We ran PBE on a sheet of SnS and found that its electron affinity is 3.28 eV.

When Co3Ni2Cu in P-3m1 is calculated with PW91, the density of states within about 0.2 eV of the Fermi level is 1.089 states/eV per atom, the spin polarisation near the Fermi level is -68.38 % and the largest spin moment on one atom is 1.740 μB.

When HfZrTiN3 in Imm2 (-0.8% uniaxial strain along [100]) is calculated with r2SCAN, the density of states within about 0.2 eV of the Fermi level is 0.387 states/eV per atom, the energy relative to the unstrained cell is 0.876 meV/atom and the uniaxial stress, positive in tension is -3.185 GPa.

When Zn2InAl3O8 in R-3m is calculated with PBE0@PBE, the calculated band gap is 5.28 eV.

We ran LDA on Pd2HgCoO4 in C2/m and found that its lattice constant a is 11.81 Å, its lattice constant b is 2.805 Å, its lattice constant c is 5.966 Å, its density is 9.031 g/cm³, its mean distance to the nearest neighbour is 1.921 Å and its β of the conventional cell is 93.42 °.

We ran PBE on a sheet of ZrSnSe4 (on the lattice of VSnSe4) and found that its work function is 5.63 eV.

We ran PET-OMat-S (machine-learned potential) on a sheet of SnO (+0.75% uniaxial strain in its plane, at right angles to a shortest lattice vector) and found that its energy relative to the unstrained cell is -0.017 meV/atom and its uniaxial stress, positive in tension is -0.015 N/m.

When In2PBr in P-6m2 (at 1 GPa) is calculated with rev-vdW-DF2, the lattice constant a is 4.143 Å, the lattice constant c is 18.00 Å, the density is 4.228 g/cm³, the mean distance to the nearest neighbour is 2.713 Å and the mean distance from the Br site to its 3 nearest neighbours is 2.951 Å.

We ran r2SCAN on LaPdGa2 in Cmmm (at 9 GPa) and found that its volume is 19.7 Å³ per atom.

We ran PBEsol on CuInW2O8 in C2/c (+1% biaxial strain in the (001) plane, other dimensions held) and found that its calculated smallest direct gap is 0.704 eV.

We ran PBE on CSiO4 in F-43m and found that its mean electron mass is 0.62 electron masses.

In the lab, unstrained Ta3AlC2 (P63/mmc) shows a volume of 13.18 Å³/atom (293 K, diffraction). We ran PBEsol on Ta3AlC2 in P63/mmc (-0.75% uniaxial strain along [0001]) and found that its volume is 13.0 Å³ per atom.

We ran GLLB-SC on Ge2SiN4 in R3m and found that its hole mass (harmonic mean over directions) is 0.953 m_e.

We ran GLLB-SC on KTaO3 in R-3 and found that its hole mass (harmonic mean over directions) is 2.638 m_e.

We ran MACE-MPA-0 (machine-learned potential) on CaLu2FeO6 in R-3 and found that its volume is 13.0 Å³ per atom.

We ran MS2 on ordered AgTa0.5Nb0.5O3 in R-3 (on the lattice of Na2TaNbO6) and found that its calculated smallest direct gap is 1.555 eV.

When SrSc2B2O7 in R32 is calculated with PBEsol, the mean electron mass is 0.62 electron masses.

Experiment gives unstrained SiC (alpha, wurtzite, P63mc) an electron mass of 0.6 m_e (300 K). We ran rev-vdW-DF2 on SiC in P63/mmc (on the lattice of GeC) and found that its mean electron mass is 0.14 electron masses.

We ran PW91 on a sheet of Ge2P2Te (-2.4% biaxial strain in its plane) and found that its work function is 4.98 eV.

When TaSbO5 in I4mm is calculated with PET-OMAD-S (machine-learned potential), the volume is 18.5 Å³ per atom.

When CeSb in Fm-3m (+2% biaxial strain in the (001) plane) is calculated with PBEsol, the volume is 31.8 Å³ per atom.

We ran PBE on PdPt2Te3 in Cmc21 and found that its density of states within about 0.4 eV of the Fermi level is 0.554 states/eV per atom.

When Rb2S3 in Cmc21 (-1% biaxial strain in the (100) plane) is calculated with LDA (remark: doubtful: the differences between the cells may be largely numerical noise or rounding), the hole mass (harmonic mean over directions) is 3.015 m_e.

We ran SCAN on ordered Hf0.5Zr0.5WMo in Imm2 and found that its density of states within about 0.2 eV of the Fermi level is 0.467 states/eV per atom.

We ran PBEsol on CdB2HfO6 in R-3 (at 6 GPa) and found that its lattice constant a is 4.871 Å, its lattice constant c is 15.19 Å, its density is 6.521 g/cm³, its mean distance to the nearest neighbour is 1.534 Å, its shortest distance from O to its first shell of neighbours is 1.374 Å and its longest distance from O to its first shell of neighbours is 1.374 Å.

We ran RPBE on Li3PSeS3 in Aem2 (remark: doubtful: it includes the strain energy of another functional's geometry) and found that its energy of formation is -0.84 eV per atom.

We ran LDA on PtNiSi2 in Pmc21 (+1% biaxial strain in the (010) plane) and found that its lattice constant a is 3.459 Å, its lattice constant b is 5.696 Å, its lattice constant c is 5.393 Å, its density is 9.688 g/cm³, its mean distance to the nearest neighbour is 2.306 Å and its shortest distance from Si to its first shell of neighbours is 2.281 Å.

We ran rev-vdW-DF2 on HfZr3S8 in R-3m (at 7.5 GPa) and found that its density of states within about 0.4 eV of the Fermi level is 0.239 states/eV per atom.

When PdSi (MnP type, Pnma) is measured, the density is 7.693 g/cm³ (X-ray density). We ran PBE on PdSi in P213 and found that its density is 7.684 g/cm³, its mean distance to the nearest neighbour is 2.579 Å, its lattice constant a is 4.881 Å and its mean distance from the Pd site to its 13 nearest neighbours is 2.803 Å.

As measured, PbSnO3 (Fd-3m) at ambient pressure has a band gap of 2.8 eV (powder, UV-vis diffuse reflectance). When PbSnO3 in Pm-3m (at 5 GPa) is calculated with WC, the calculated smallest direct gap is 2.155 eV.

When ZrSi2N4 in Pm is calculated with r2SCAN, the calculated smallest direct gap is 2.675 eV.

When antifluorite K2Te is calculated with LDA, the calculated band gap is 2.15 eV.